DFT results

With HSE06, we obtain for iodine at the bromine position in CsBrF₆ (space group R3̄m, rhombohedral) (1 in 4) a theoretical widest gap near the Fermi level of 4.500 eV and a theoretical gap between filled and empty levels of 4.500 eV.
With optB88-vdW, we obtain for Ag substituting for Mg in Mg2C (space group Fm-3m) (1 in 16) a theoretical widest gap near the Fermi level of 1.202 eV and a theoretical gap between filled and empty levels of 0.000 eV.
With HSE06, we obtain for a neutral gallium interstitial in Ga₃P₂As (space group P3m1, trigonal) (48-atom cell) a theoretical widest gap near the Fermi level of 1.217 eV and a theoretical gap between filled and empty levels of 0.000 eV.
Calculations on barium at the strontium position (15-fold site) in Sr₂GeO₄ (space group Ama2, orthorhombic) (1 in 8) with B3LYP yield a theoretical widest gap near the Fermi level of 5.264 eV and a theoretical gap between filled and empty levels of 5.264 eV.
Calculations on In₂Ga₄P₃As₃ (space group P1, triclinic) with LAK yield a theoretical widest gap near the Fermi level of 1.002 eV and a theoretical gap between filled and empty levels of 1.002 eV.
Calculations on copper at the nickel position in K2NiF4-type Rb₂NiF₄ (1 in 4) with HSE06 (remark: doubtful) yield a theoretical widest gap near the Fermi level of 3.976 eV.
Calculations on lanthanum at the scandium position in thortveitite-type Sc₂Si₂O₇ (1 in 6) with TPSS yield a theoretical widest gap near the Fermi level of 4.739 eV and a theoretical gap between filled and empty levels of 4.739 eV.
With HSE06, we obtain for CdHg₂Se₂Te (space group Cm, monoclinic) a theoretical widest gap near the Fermi level of 0.429 eV and a theoretical gap between filled and empty levels of 0.429 eV.
Measurements on undoped AgAlTe2 (I-42d) find a band gap of 2.35 eV. With r2SCAN0, we obtain for vanadium at the silver position in AgAlTe₂ (space group I4̄2d, tetragonal) (1 in 8) a theoretical widest gap near the Fermi level of 1.792 eV, a theoretical gap between filled and empty levels of 1.792 eV, a net spin moment of the cell of 4 μB and a largest spin moment on one atom of 3.240 μB.
Calculations on silicon at the phosphorus position in P₂S₅ (space group C2/c, monoclinic) (1 in 8) with r2SCAN+D3(BJ) yield a theoretical widest gap near the Fermi level of 0.622 eV and a theoretical gap between filled and empty levels of 0.607 eV.
Calculations on Hg substituting for Al (site 2 of 6) in GaAl6NP6 (space group Cm) (1 in 18) with HSE06 yield a theoretical widest gap near the Fermi level of 1.188 eV and a theoretical gap between filled and empty levels of 0.000 eV.
Calculations on phosphorus at the oxygen position in CuBiO₂ (space group Immm, orthorhombic) (1 in 16) with HSE06 yield a theoretical widest gap near the Fermi level of 0.874 eV, a theoretical gap between filled and empty levels of 0.874 eV, a net spin moment of the cell of 1 μB and a largest spin moment on one atom of 0.267 μB.
Experimentally, undoped BaSi2 (orthorhombic, BaSi2 type, Pnma) has a band gap of 1.3 eV (300 K, indirect; one of two listed values). With M06-SX, we obtain for cadmium at the silicon position (site 1 of 3) in BaSi₂ (space group Pnma, orthorhombic) (1 in 16) a theoretical widest gap near the Fermi level of 0.716 eV and a theoretical gap between filled and empty levels of 0.716 eV.
As measured, undoped PbSnO3 (Fd-3m) has a band gap of 2.8 eV (powder, UV-vis diffuse reflectance). Calculations on nitrogen at the oxygen position (site 1 of 3) in PbSnO₃ (space group C2/c, monoclinic) (1 in 24) with GW (G₀W₀@r2SCAN) (remark: doubtful) yield a theoretical widest gap near the Fermi level of 1.377 eV.
Experimentally, undoped CdSiAs2 (chalcopyrite, I-42d) has a band gap of 1.55 eV (at Γ). Calculations on Te substituting for Cd in chalcopyrite CdSiAs2 (space group I-42d) (1 in 8) with HSE06 yield a theoretical widest gap near the Fermi level of 0.761 eV and a theoretical gap between filled and empty levels of 0.761 eV.
Calculations on a neutral vacancy on the thallium sublattice in AgTlI₂ (space group I4/mcm, tetragonal) (32-atom cell) with HSE06 yield a theoretical widest gap near the Fermi level of 2.530 eV and a theoretical gap between filled and empty levels of 0.000 eV.
With DD-r2SCANH, we obtain for MgCdZn4Te6 (space group P1) a theoretical widest gap near the Fermi level of 2.383 eV and a theoretical gap between filled and empty levels of 2.383 eV.
Calculations on Ca₂NH (space group Fd3̄m, cubic) with PBEsol0 yield a theoretical widest gap near the Fermi level of 3.104 eV and a theoretical gap between filled and empty levels of 3.104 eV.
With SCAN+rVV10, we obtain for a neutral lithium interstitial in NaAcTe₂ (space group R3̄m, rhombohedral) (28-atom cell) a theoretical widest gap near the Fermi level of 2.001 eV and a theoretical gap between filled and empty levels of 0.000 eV.
With LDA, we obtain for a neutral N vacancy (next to 1 Ga and 5 Sc) in Sc3GaN4 (space group C2/m) (32-atom cell) a theoretical widest gap near the Fermi level of 0.283 eV and a theoretical gap between filled and empty levels of 0.000 eV.
Calculations on CsMg₃CdAs₃ (space group Pmm2, orthorhombic) with HSE06 yield a theoretical widest gap near the Fermi level of 1.706 eV and a theoretical gap between filled and empty levels of 1.706 eV.
Calculations on hydrogen at the oxygen position (next to 1 Fe and 1 Hf) in PbFe₂HfO₆ (space group Amm2, orthorhombic) (5.56% H) with r²SCAN (remark: not the ground state; doubtful) yield a theoretical widest gap near the Fermi level of 0.921 eV.
When undoped RbAuCl4 (layered ABX4 type, monoclinic, C2/c) is measured, the optical gap is 2.37 eV (powder absorption spectroscopy). With M08-SO, we obtain for sulfur at the chlorine position (4-fold site) in RbAuCl₄ (space group C2/c, monoclinic) (1 in 24) a theoretical widest gap near the Fermi level of 4.998 eV, a theoretical gap between filled and empty levels of 4.998 eV, a net spin moment of the cell of 1 μB and a largest spin moment on one atom of 0.578 μB.
As measured, SiO2 (amorphous) has a band gap of 9.3 eV (photoconductivity). With r²SCAN, we obtain for SiO₂ (space group P1, triclinic) a theoretical widest gap near the Fermi level of 6.518 eV and a theoretical gap between filled and empty levels of 6.518 eV.
In experiments on WSi2 (hexagonal, P6222), the band gap is 0.4 eV (film, thermal gap from intrinsic region above 800 K, metastable phase, sheet resistivity vs temperature). Calculations on hexagonal WSi₂ with HSE12s yield a theoretical widest gap near the Fermi level of 0.371 eV and a theoretical gap between filled and empty levels of 0.371 eV.
With LDA, we obtain for a neutral vacancy on the chlorine sublattice (3-fold site) in NaAgCl₆ (space group P1̄, triclinic) (32-atom cell) a theoretical widest gap near the Fermi level of 1.365 eV and a theoretical gap between filled and empty levels of 0.228 eV.
With vdW-DF2, we obtain for fluorine at the oxygen position in MoO₂ (space group Fm3̄m, cubic) (1 in 32) a theoretical widest gap near the Fermi level of 0.269 eV and a theoretical gap between filled and empty levels of 0.000 eV.
With HISS, we obtain for VSb2Se4 (space group C2/m) a theoretical widest gap near the Fermi level of 1.741 eV, a theoretical gap between filled and empty levels of 1.741 eV and a largest spin moment on one atom of 2.715 μB.
Calculations on magnesium at the bismuth position in HBiSe₂O₆ (space group Cmc2₁, orthorhombic) (1 in 4) with DSH yield a theoretical widest gap near the Fermi level of 3.768 eV, a theoretical gap between filled and empty levels of 1.974 eV, a net spin moment of the cell of 1 μB and a largest spin moment on one atom of 0.273 μB.
Calculations on cesium at the rubidium position in RbBaBr₃ (space group Pmmn, orthorhombic) (1 in 6) with LDA yield a theoretical widest gap near the Fermi level of 3.822 eV and a theoretical gap between filled and empty levels of 3.822 eV.
Calculations on carbon at the nitrogen position (next to 2 In, 2 Sc and 2 Y) in YSc₄In₃N₈ (space group C2/m, monoclinic) (1 in 16) with HISS (remark: doubtful) yield a theoretical widest gap near the Fermi level of 1.334 eV.
Calculations on Ga₂AlBP₄ (space group P3m1, trigonal) with r2SCAN+rVV10 yield a theoretical widest gap near the Fermi level of 0.941 eV and a theoretical gap between filled and empty levels of 0.941 eV.